Computed values

As measured, unstrained AuCl3 (P21/c) has a volume of 26.81 Å³/atom (diffraction). With r²SCAN+rVV10, we obtain for AuCl₃ (P2₁/c, no. 14) ((001) in-plane biaxial strain of +2.25%) a volume of 26.0 Å³ per atom. Calculations on Nb₆Ti₇Li₂O₃₀ (P3, no. 143) with r2SCAN meta-GGA (remark: doubtful) yield a hole mass (harmonic mean over directions) of 3.696 m_e. With HSE06 hybrid DFT, we obtain for CsZn2I5 (C2) a volume of 45.2 Å³ per atom. With DFT (PBEsol), we obtain for GeSi₅C₆ (P4̄m2, no. 115) (at the lattice parameters of SnSi₅C₆) a shear modulus (Hill average) of 169.5 GPa, a Young's modulus (Hill average) of 383.7 GPa, an elastic constant C11 of 430.1 GPa, an elastic constant C12 of 0.44 GPa and an elastic constant C13 of 91.39 GPa. Calculations on TiCo (Pm-3m) (-3.6% uniaxial strain along [111], other dimensions held) with HSE06 hybrid DFT (remark: doubtful) yield a net magnetic moment of 0.44 μB per atom. With r2SCAN meta-GGA, we obtain for CoAgO₂ (R3̄m, no. 166) a lowest optical phonon at the zone centre (negative if imaginary) of -45.09 cm⁻¹. Calculations on LiNbO3-type ZnGeO₃ with TPSSh yield a calculated band gap of 2.96 eV. With DFT (PBEsol), we obtain for SrCo3O4 (P4/mmm) (remark: doubtful) a spin polarisation near the Fermi level of -83.06 %. With DFT (PBEsol), we obtain for SrCaTi4O10 (P1) (-3% biaxial strain in the (100) plane) a mean electron effective mass of 1.14 electron masses. With PET-OMat-S (machine-learned potential), we obtain for Zn₄Co₂Y₃ (P6̄, no. 174) a shear modulus (Hill average) of 30.26 GPa, a Young's modulus (Hill average) of 80.09 GPa, an elastic constant C11 of 109.8 GPa, an elastic constant C12 of 55.39 GPa, an elastic constant C13 of 62.34 GPa and an elastic constant C33 of 100.2 GPa. With DFT (PBEsol), we obtain for Al₂Ga₂NP₃ (P3m1, no. 156) (-1.5% [0001] uniaxial strain) a volume of 17.5 Å³ per atom. Calculations on SbCl₅ (P6₃/mmc, no. 194) (at a pressure of 1 GPa) with PBEsol+D3(BJ) yield a calculated band gap of 1.44 eV. Calculations on KFe₂Se₂ (I4/mmm, no. 139) with DFT (PBEsol) yield a volume of 19.8 Å³ per atom. With rev-vdW-DF2, we obtain for Sn₂VS₂Te₂Se₂ (C2/m, no. 12) a formation energy of -0.36 eV per atom. With PET-OMat-S (machine-learned potential), we obtain for FeAlAu₂O₄ (R3̄m, no. 166) a volume of 11.7 Å³ per atom. Calculations on Ga₄BaO₇ (Pmn2₁, no. 31) ((001) in-plane biaxial strain of +1%, no out-of-plane cell relaxation) with SevenNet-l3i5 (machine-learned potential) yield an energy relative to the unstrained cell of 0.879 meV/atom and a mean in-plane stress, positive in tension of 0.922 GPa. With r2SCAN meta-GGA, we obtain for Zn₂Cd₂SSe₃ (P3m1, no. 156) an elastic Debye temperature of 227.7 K. Calculations on TiIrCu4 (F-43m) with r²SCAN+rVV10+SOC yield a density of states within about 0.2 eV of the Fermi level of 0.772 states/eV per atom. Calculations on CuNpPO (P4/nmm, no. 129) (under uniaxial strain of +2.4% in the [001] direction, other dimensions fixed) with HSE06 hybrid DFT yield a density of states within about 0.2 eV of the Fermi level of 0.147 states/eV per atom, a spin polarisation near the Fermi level of 85.90 % and a largest spin moment on one atom of 2.685 μB. Calculations on TaZrSr₂O₆ (Fm3̄m, no. 225) (under uniaxial strain of -1.5% in the [110] direction, other dimensions fixed) with DFT (PBEsol) yield a density of states within about 0.2 eV of the Fermi level of 0.187 states/eV per atom, an energy relative to the unstrained cell of 2.756 meV/atom and a uniaxial stress, positive in tension of -4.421 GPa. Calculations on Li2TiF6 (P42/mnm) (+0.8% biaxial strain in the (100) plane) with HSE06 hybrid DFT yield a calculated band gap of 6.69 eV. Calculations on WNbTi₂C₃ (Cm, no. 8) ((001) in-plane biaxial strain of +2.4%) with r2SCAN meta-GGA yield an energy relative to the unstrained cell of 17.57 meV/atom and a mean in-plane stress, positive in tension of 9.945 GPa. With DFT-LDA, we obtain for MgCd₃S₂Se₂ (Cmmm, no. 65) a formation energy of -0.73 eV per atom. With r2SCAN meta-GGA, we obtain for Hg₃Ni₂Y₃ (P6̄2m, no. 189) a density of 9.569 g/cm³, a mean distance to the nearest neighbour of 2.851 Å, a lattice constant a of 7.352 Å, a lattice constant c of 3.655 Å and a mean distance from the Hg site to its 10 nearest neighbours of 3.097 Å. Calculations on Sn2TiO4 (P42/mbc) (+3% biaxial strain in the (001) plane) with r2SCAN meta-GGA yield a hole mass (harmonic mean over directions) of 0.980 m_e, an energy relative to the unstrained cell of 11.51 meV/atom and a mean in-plane stress, positive in tension of 4.044 GPa. Calculations on LiRbGeF₆ (P312, no. 149) with PBEsol0 yield a calculated smallest direct gap of 9.444 eV and a median energy of the optical transitions of 19.40 eV. With SCAN, we obtain for AgNi₃Al₄ (P4̄m2, no. 115) (+1.6% [001] uniaxial strain) a calculated band gap of 0.00 eV. Calculations on Mg2C (Fm-3m) (+2% uniaxial strain along [111]) with vdW-DF-cx yield an energy relative to the unstrained cell of 2.209 meV/atom and a uniaxial stress, positive in tension of 2.110 GPa. Calculations on PbTi₄SiN₂ (P6̄m2, no. 187) with PET-OMat-S (machine-learned potential) yield a formation energy of -1.07 eV per atom. With vdW-DF-cx, we obtain for BaMgZnGa2 (C2) (remark: doubtful: it includes the strain energy of another functional's geometry) an energy relative to the I-4m2 order of -3.858 meV/atom. With PET-OMat-S (machine-learned potential), we obtain for Ga₃Co₂Zr₃ (P6̄2m, no. 189) an elastic constant C44 of 81.83 GPa, a Poisson's ratio (Hill average) of 0.284, a longitudinal speed of sound in a polycrystal of 5.244 km/s, a transverse speed of sound in a polycrystal of 2.880 km/s and an elastic Debye temperature of 372.3 K. Calculations on CoFeHfSi (P4₂22, no. 93) with DFT (PBEsol) yield a density of states within about 0.4 eV of the Fermi level of 0.698 states/eV per atom, a spin polarisation near the Fermi level of 12.55 % and a largest spin moment on one atom of 0.485 μB.